Computed values

When trigonal Ga3P2As in P3m1 is calculated with HSE06@PBE, the computed bandgap energy is 2.0 eV.
When monoclinic BiSbTe3 in P2/m is calculated with LDA (remark: doubtful: the gap is so narrow that the bands may be crossed or inverted), the computed bandgap energy is 0.1 eV.
When monoclinic Cu3Al4 in C2/m is calculated with r2SCAN, the N(E) within ~0.4 eV of E_F is 0.331 states/eV per atom.
When Ru substituting for Ir in Ir2Zn11 in I-43m (1 in 4) is calculated with PBEsol, the substitution energy E_sub is 0.7 eV.
When the (11-20) facet of trigonal GaBSb2 in P3m1 (6.0 Å thin film) is calculated with optB88-vdW, the electron work function is 4.3 eV.
We ran r2SCAN on the Cd_Sb defect (7-fold site) in Ir3Ge7-type molybdenum antimonide (7.14% Cd doping) (remark: doubtful: the average over energy may be far from the value at the Fermi level itself, and can even change the other way) and found that its N(E) within ~0.4 eV of E_F is 0.559 states/eV per atom.
When orthorhombic BST50 (BaSrTi2O6) in Amm2 is calculated with PBEsol+U, the average volume per atom is 12 Å^3/atom.
When a (10-10) thin film of zinc(II) sulfide (ZnS) (~13 Å thick, outermost S replaced by Te) is calculated with PBE, the EA is 3.7 eV.
When tetragonal K2WBr5Cl in I4mm is calculated with r2SCAN, the formation energy from the elements is -1.3 eV/atom.
We ran r2SCAN on the neutral V_Ir defect in tetragonal IrPdGe in P4/nmm (24 atoms per supercell) and found that its N(E) within ~0.4 eV of E_F is 0.560 states/eV per atom.
When the (10-10) facet of wurtzite aluminum nitride (5.4 Å thin film) is calculated with LDA, the ionization potential (IP) is 5.9 eV. Measurements on AlN (P63mc) find an ionisation energy of 9.5 eV (air-exposed epitaxial film, unchanged after sputter and anneal, synchrotron ARUPS).
When the (11-20) facet of trigonal GaAlN2 in P3m1 (4.8 Å thin film) is calculated with HSE06@PBE, the computed bandgap energy is 2.7 eV.
We ran MACE-MPA-0+D3(BJ) (machine-learned potential) on M'-yttrium tantalate in P2/c and found that its average volume per atom is 12 Å^3/atom. Measurements on it find a volume of 12.21 Å³/atom (diffraction).
We ran SevenNet-l3i5 (machine-learned potential) on TiSi3O8 in Immm and found that its average volume per atom is 9 Å^3/atom.
We ran PBEsol on the neutral V_Sc defect (site 2 of 2) in rhombohedral Sc2GaAlO6 in R3 (40 atoms per supercell) and found that its net spin magnetisation per cell is 3 Bohr magnetons and its largest atomic spin magnetic moment is 0.346 Bohr magnetons.
We ran LDA on a (11-20) film of BAlN2 (about 9 Å thick (on the ordered crystal's own axes)) and found that its ionization potential (IP) is 5.4 eV.
We ran PBE+D3(BJ) on trigonal ZrWS2Se2 in P3m1 and found that its cell length a is 3.392 Å and its c lattice constant is 12.37 Å.
When the (110) surface of rock-salt YN in Fm-3m (6.9 Å film) is calculated with PBEsol, the ionization potential (IP) is 2.9 eV.
When an ultrathin sheet of hexagonal boron arsenide (BAs) in P6_3/mmc (3 monolayers) is calculated with HSE06, the computed direct band gap is 0.346 eV. When bulk BAs (zinc blende, F-43m) is measured, the smallest direct gap is 4.12 eV (300 K, spectroscopic ellipsometry).
When an ultrathin sheet of BiSbSeS2 is calculated with LAK, the harmonic mean of the directional hole effective masses is 1.373 mₑ.
When a neutral B vacancy in a sheet of BN (under +1.6% of biaxial strain in its plane, 32-atom cell) is calculated with PBE0@PBE, the EA is 6.0 eV.
When the (11-20) facet of cadmoselite (cadmium selenide) (4.3 Å thin film) is calculated with HSE06@PBE, the ionization potential (IP) is 6.4 eV. When CdSe (P63mc) is measured, the ionisation energy is 6.65 eV.
When rhombohedral MgB2TiO6 in R-3 is calculated with PBEsol, the cell length a is 4.658 Å and the c lattice constant is 14.55 Å.
We ran PET-OMAD-S (machine-learned potential) on trigonal Ga3P2Sb in P3m1 and found that its average volume per atom is 23 Å^3/atom.